Task: estimate the DFT-PBE result for a neutral Li-on-Ag antisite in Li2ScAg2 in C2/m (30-atom cell).
Answer: mean density of states in a window of roughly ±0.4 eV centred on E$_{F}$ 0.471 states/eV per atom

Task: estimate the WC result for NiCuZn2 in Pmmm (under -2.4% of biaxial strain in the (010) plane ({001} on the underlying tetragonal axes)).
Answer: mean density of states in a window of roughly ±0.4 eV centred on E$_{F}$ 0.390 states/eV per atom

Q: What does DFT (LDA) give for a neutral B interstitial in PdCrO2 in C2/m (32-atom cell) (remark: doubtful: the average over energy may be far from the value at the Fermi level itself, and can even change the other way)?
A: The mean density of states in a window of roughly ±0.4 eV centred on E$_{F}$ is 0.361 states/eV per atom.

Q: What does LAK give for VNb$_{2}$TaO$_{8}$ in C222?
A: The mean density of states in a window of roughly ±0.4 eV centred on E$_{F}$ is 0.275 states/eV per atom, the spin polarization near E$_{F}$ is -39.63 % and the maximum local spin moment is 2.261 μB.

Task: estimate the DFT-PBE result for β-MgAgSb in P4/nmm.
Answer: mean density of states in a window of roughly ±0.4 eV centred on E$_{F}$ 0.314 states/eV per atom

Task: estimate the DFT-r2SCAN result for a Bi$_\text{Si}$ center (site 4 of 4) in PdTi$_{3}$Si$_{4}$ in Pm (6.25% Bi).
Answer: mean density of states in a window of roughly ±0.4 eV centred on E$_{F}$ 0.508 states/eV per atom

Task: estimate the PBE+D3(BJ) result for a Nb$_\text{Ta}$ center in SnTaSe$_{4}$ in P-3m1 (1 in 4).
Answer: mean density of states in a window of roughly ±0.4 eV centred on E$_{F}$ 0.324 states/eV per atom

Q: What does PBE+D3(BJ) give for Nb2W2S7Se in P3m1 (remark: doubtful: the average over energy may be far from the value at the Fermi level itself, and can even change the other way)?
A: The mean density of states in a window of roughly ±0.4 eV centred on E$_{F}$ is 0.361 states/eV per atom.

Task: estimate the TPSS result for SnGe$_{2}$Si$_{5}$ in P3m1.
Answer: mean density of states in a window of roughly ±0.4 eV centred on E$_{F}$ 0.103 states/eV per atom

Task: estimate the DFT (LDA) result for a neutral Se vacancy (site 2 of 2) in ZrMoSe2Te2 in Pm (24-atom cell).
Answer: mean density of states in a window of roughly ±0.4 eV centred on E$_{F}$ 0.537 states/eV per atom

Task: estimate the DFT-PBEsol result for a B$_\text{C}$ center in NbTaC in P3m1 (1 in 9).
Answer: mean density of states in a window of roughly ±0.4 eV centred on E$_{F}$ 0.414 states/eV per atom

Task: estimate the revPBE result for a Va$_\text{Ge}^{0}$ center (next to 3 Ge and 1 Sn) in SnSiGe$_{2}$ in P3m1 (36-atom cell).
Answer: mean density of states in a window of roughly ±0.4 eV centred on E$_{F}$ 0.178 states/eV per atom

Task: estimate the DFT (LDA) result for a S$_\text{Nb}^{0}$ center in MoNbS$_{4}$ in P-6m2 (under +3% of biaxial strain in the (0001) plane, 24-atom cell).
Answer: mean density of states in a window of roughly ±0.4 eV centred on E$_{F}$ 0.227 states/eV per atom

Task: estimate the DFT-r2SCAN result for Mo$_{2}$HfWS$_{5}$Se$_{3}$ in Pm.
Answer: mean density of states in a window of roughly ±0.4 eV centred on E$_{F}$ 0.234 states/eV per atom

Task: estimate the DFT-PBE result for NbTiGe$_{2}$ in Cmmm.
Answer: mean density of states in a window of roughly ±0.4 eV centred on E$_{F}$ 0.585 states/eV per atom

Q: What does DFT-PBE give for a Va$_\text{Nb}^{0}$ center (next to 2 C and 4 N) in Nb$_{5}$CN$_{4}$ in I4/m (30-atom cell)?
A: The mean density of states in a window of roughly ±0.4 eV centred on E$_{F}$ is 0.288 states/eV per atom.

Q: What does DFT (LDA) give for Ga substituting for Si (site 4 of 7) in SnSi7C4Ge4 in P3m1 (4.76% Ga)?
A: The mean density of states in a window of roughly ±0.4 eV centred on E$_{F}$ is 0.105 states/eV per atom.

Q: What does DFT-PBE give for β-MnNi?
A: The mean density of states in a window of roughly ±0.4 eV centred on E$_{F}$ is 0.712 states/eV per atom, the spin polarization near E$_{F}$ is -44.65 % and the maximum local spin moment is 3.533 μB.

Q: What does r2SCAN+D3(BJ) give for In$_{2}$PAs in R-3m?
A: The mean density of states in a window of roughly ±0.4 eV centred on E$_{F}$ is 0.454 states/eV per atom.

Task: estimate the DFT-r2SCAN result for a P$_\text{Se}$ center (site 7 of 7) in Ti$_{4}$SSe$_{7}$ in Pm (1 in 28).
Answer: mean density of states in a window of roughly ±0.4 eV centred on E$_{F}$ 0.291 states/eV per atom

Q: What does PW91 give for PbNbS$_{2}$ in P6$_{3}$/mmc?
A: The mean density of states in a window of roughly ±0.4 eV centred on E$_{F}$ is 0.328 states/eV per atom.

Q: What does DFT-PBE give for a Co$_\text{Mn}$ center (3-fold site) in PtRuMn$_{2}$P$_{2}$ in Pmn2$_{1}$ (25% Co)?
A: The mean density of states in a window of roughly ±0.4 eV centred on E$_{F}$ is 0.498 states/eV per atom, the spin polarization near E$_{F}$ is -23.47 %, the net spin magnetization integrated over the cell is 10.12 μB and the maximum local spin moment is 3.071 μB.

Q: What does r2SCAN+D3(BJ)-ATM give for a Ge$_\text{P}$ center (site 3 of 3) in Nb$_{3}$TaAsP$_{3}$ in Cm (1 in 9)?
A: The mean density of states in a window of roughly ±0.4 eV centred on E$_{F}$ is 0.269 states/eV per atom.

When Ni (Fm-3m) is measured, the ordered moment is 0.6 μB (fcc, for Ni, 0 K, neutron diffraction). When Ni (Fm-3m) is measured, the product of resistivity and mean free path is 18.3 10⁻¹⁶ Ω m² (film, 295 K, by Fuchs' model, Fuchs-Sondheimer fit of resistivity against thickness).
Task: estimate the DFT-PBEsol result for Ni in Fm-3m.
Answer: mean density of states in a window of roughly ±0.4 eV centred on E$_{F}$ 1.522 states/eV per atom, spin polarization near E$_{F}$ -66.33 %, maximum local spin moment 0.636 μB and direction-averaged resistivity scaling figure of merit (ρ$_{0λ}$) 3.909 10⁻¹⁶ Ω m²

Task: estimate the DFT-PBE result for a Te$_\text{i}^{0}$ center in SnCdTe$_{3}$ in R3m (35-atom cell).
Answer: mean density of states in a window of roughly ±0.4 eV centred on E$_{F}$ 0.513 states/eV per atom

Q: What does DFT-PBEsol give for an As$_\text{Si}$ center (next to 2 Si and 8 Ta) in WTa$_{3}$Si$_{2}$ in C2 (25% As) (remark: doubtful: the average over energy may be far from the value at the Fermi level itself, and can even change the other way)?
A: The mean density of states in a window of roughly ±0.4 eV centred on E$_{F}$ is 0.636 states/eV per atom.

Task: estimate the rev-vdW-DF2 result for a Si$_\text{Hf}^{0}$ center in TiHfSi$_{4}$ in Amm2 (30-atom cell).
Answer: mean density of states in a window of roughly ±0.4 eV centred on E$_{F}$ 0.285 states/eV per atom

Task: estimate the DFT-PBEsol result for a neutral Al-on-Cu antisite (next to 8 Al, 5 Cu and 1 Rh) in RhCu5Al6 in Pmmm (24-atom cell).
Answer: mean density of states in a window of roughly ±0.4 eV centred on E$_{F}$ 0.241 states/eV per atom

Q: What does revTPSS give for a Va$_\text{Nb}^{0}$ center (site 1 of 2) in Nb$_{3}$HfN$_{4}$ in Imm2 (32-atom cell)?
A: The mean density of states in a window of roughly ±0.4 eV centred on E$_{F}$ is 0.274 states/eV per atom.

Task: estimate the DFT-PBE result for CaCu5-type LaNi5 in P6/mmm.
Answer: mean density of states in a window of roughly ±0.4 eV centred on E$_{F}$ 1.109 states/eV per atom, spin polarization near E$_{F}$ -33.98 % and maximum local spin moment 0.379 μB

Task: estimate the DFT-PBEsol result for a H$_\text{i}^{0}$ center in TaTiSi$_{4}$ in Amm2 (30-atom cell).
Answer: mean density of states in a window of roughly ±0.4 eV centred on E$_{F}$ 0.425 states/eV per atom

Task: estimate the DFT-PBEsol result for Ti$_{2}$ZrHfN$_{2}$ in Cmmm.
Answer: mean density of states in a window of roughly ±0.4 eV centred on E$_{F}$ 0.509 states/eV per atom